Calculated properties

BiTeI (bismuth telluride iodide) in P3m1 | r2SCAN+rVV10 | exfoliation energy 15.2 meV/Å²
Sc2O2S (scandium oxysulfide) in P63/mmc | DFT-r2SCAN | formation energy -3.3 eV/atom; vs observed: formation enthalpy -1828 kJ/mol (hexagonal, 298 K)
Mg3BrCl5 in P63cm | r2SCAN+rVV10 | net magnetic moment 0.0 μB/atom
orthorhombic perovskite ScVO3 | r2SCAN+U | formation energy -3.2 eV/atom
ThTeI2 in Pnma | r2SCAN+D4 | density 6.08 g/cm³ | energy above competing phases 124 meV/atom
CsCaThCl7 in Cmcm | r2SCAN+rVV10 | formation energy -2.6 eV/atom
beta-antimony(III,V) oxide in C2/c | derived from r2SCAN and from AFQMC on cohesion (with the RPA's size correction) | cohesive energy by AFQMC per volume 0.330 eV/Å³
CsBeVO4 in F-43m | r2SCAN+rVV10 | shear modulus 48 GPa | Young's modulus 123 GPa
KTeF5 in Pbcm | DFT-r2SCAN | volume 17 Å³/atom; vs observed: volume 17.39 Å³/atom (diffraction)
Ba2NiNbO6 in Fm-3m | r2SCAN+U (remark: the magnetic order is undecided) | net magnetic moment 0.1 μB/atom
ordered RuGa0.5Al1.5 in C2 | DFT-r2SCAN | shear modulus 111.7 GPa | Young's modulus 279 GPa
Eu2SiSe4 in P21/m | r2SCAN+rVV10 | computed least direct gap 0.22 eV
Cu2FeSiS4 in Pmn21 | DFT-r2SCAN | formation energy -0.6 eV/atom
rhombohedral perovskite mercury titanate in R3c | DFT-HSE06 | computed band gap 2.8 eV
RbBF4 (rubidium tetrafluoroborate) in I-4 | DFT-HSE06 | volume 16 Å³/atom; vs observed: RbBF4 (Pnma): volume 15.61 Å³/atom (diffraction)
Eu3AsBr3 in Pm-3m | r2SCAN+U, with Eu²⁺ and U = 5 eV | position of the lowest empty 4f level by r2SCAN+U 8.8 eV | position of the highest filled 4f level by r2SCAN+U -1.6 eV
VFe2Co in Fm-3m | DFT-r2SCAN | net magnetic moment 1.4 μB/atom
FeCuAl2 in Fm-3m, spin polarisation off | DFT-r2SCAN | computed band gap 0.0 eV
CuMn3O4 in R3m | DFT-r2SCAN | formation energy -1.6 eV/atom
Li3Ni4Al3O10 in Pm | r2SCAN+U | volume 9 Å³/atom
double perovskite Ba2CaTeO6, start: r²SCAN | GW (G0W0 from r2SCAN) | computed band gap 6.0 eV
NdTe (neodymium monotelluride) in Fm-3m | DFT-r2SCAN | density of Nd d states at the Fermi level 0.96 per eV per Nd atom
Rb2AuF4 in C2/c | DFT-r2SCAN | formation energy -2.1 eV/atom
TlLu2AuSe4 in R-3m | DFT-HSE06 | computed band gap 2.0 eV